First-principles data

HSE predicts that C24H40N2O4 in P-1 has a computed smallest direct band-gap energy Eg,dir of 4.89 eV and a computed band gap with SOC of 4.89 eV.
HSE gives Y5BiP6 in C2/m, #12 a computed smallest direct band-gap energy Eg,dir of 1.20 eV, a computed band gap with SOC of 0.23 eV and a computed Eg^dir (with SOC) of 1.19 eV.
HSE predicts that Rb3TcH8 in I-42m, #121 has a computed smallest direct band-gap energy Eg,dir of 3.59 eV and a computed band gap with SOC of 3.49 eV.
r2SCAN+rVV10 predicts that BaLaSb2Te6 in P21/c, #14 has a computed smallest direct band-gap energy Eg,dir of 0.59 eV and a computed band gap with SOC of 0.17 eV.
HSE predicts that AgGaSe2 in P-4m2, #115 has a computed smallest direct band-gap energy Eg,dir of 0.95 eV and a computed band gap with SOC of 0.88 eV. Experimentally, AgGaSe2 (I-42d) has a band gap of 1.8 eV (powder, optical band gap) and a band gap of 1.83 eV.
HSE predicts that CsRbTl2Te2 in P-3m1, #164 has a computed smallest direct band-gap energy Eg,dir of 2.26 eV, a computed band gap with SOC of 1.44 eV and a computed Eg^dir (with SOC) of 1.62 eV.
r2SCAN+U gives K3Na3PuI8 in R-3m, #166 a computed smallest direct band-gap energy Eg,dir of 0.98 eV and a computed band gap with SOC of 0.62 eV.
GW (G0W0@r2SCAN) gives Mg2Ta2O7 in P-1, #2 a computed smallest direct band-gap energy Eg,dir of 6.57 eV, a Z_VBM of 0.77, a quasiparticle renormalization factor Z at the CBM of 0.81, a computed band gap with SOC of 6.39 eV and a computed Eg^dir (with SOC) of 6.55 eV.
r2SCAN+U gives AgV2(PO4)3 in R-3c, #167 a computed smallest direct band-gap energy Eg,dir of 1.15 eV.
HSE gives ordered CaI0.5Br1.5 in R-3m, #166 a computed smallest direct band-gap energy Eg,dir of 5.10 eV, a computed band gap with SOC of 4.88 eV and a computed Eg^dir (with SOC) of 4.88 eV.
HSE predicts that BiTaF8 in P21/m, #11 has a computed smallest direct band-gap energy Eg,dir of 6.29 eV, a computed band gap with SOC of 5.73 eV and a computed Eg^dir (with SOC) of 5.79 eV.
r²SCAN gives RbAcGeO4 in P21/m a computed smallest direct band-gap energy Eg,dir of 4.23 eV and a computed band gap with SOC of 4.22 eV.
HSE predicts that K3PS3 in P213, #198 has a computed smallest direct band-gap energy Eg,dir of 3.68 eV and a computed band gap with SOC of 3.57 eV.
HSE predicts that C28H40O2 in P-1, #2 has a computed smallest direct band-gap energy Eg,dir of 2.04 eV and a computed band gap with SOC of 1.98 eV.
r²SCAN predicts that Cu8SiSe6 in Pmn21, #31 has a computed smallest direct band-gap energy Eg,dir of 0.59 eV. In experiments on Cu8SiSe6 (phase matching PDF 00-039-1200, Pmn21), the band gap is 1.33 eV (film, photoluminescence).
HSE gives Sr3RhN3 in P63/m, #176 a computed smallest direct band-gap energy Eg,dir of 0.09 eV.
HSE gives RbSrZnBr5 in C2/c a computed smallest direct band-gap energy Eg,dir of 5.08 eV, a computed band gap with SOC of 4.95 eV and a computed Eg^dir (with SOC) of 4.95 eV.
r2SCAN+rVV10 predicts that RbHfSe2F in P21/m, #11 has a computed smallest direct band-gap energy Eg,dir of 1.70 eV and a computed band gap with SOC of 1.62 eV.
r²SCAN predicts that LiLaZnAs2 in P3m1, #156 has a computed smallest direct band-gap energy Eg,dir of 1.23 eV.
HSE gives CuMgPdF6 in P42nm a computed smallest direct band-gap energy Eg,dir of 3.59 eV.
HSE gives TlNpMoO6 in P-31c a computed smallest direct band-gap energy Eg,dir of 2.62 eV.
HSE predicts that LiPuZrS4 in Imma, #74 has a computed smallest direct band-gap energy Eg,dir of 1.15 eV.
HSE gives SnNS in P21/c, #14 a computed smallest direct band-gap energy Eg,dir of 1.99 eV, a computed band gap with SOC of 1.90 eV and a computed Eg^dir (with SOC) of 1.95 eV.
HSE gives KBaUBr6 in P-31c, #163 a computed smallest direct band-gap energy Eg,dir of 3.20 eV.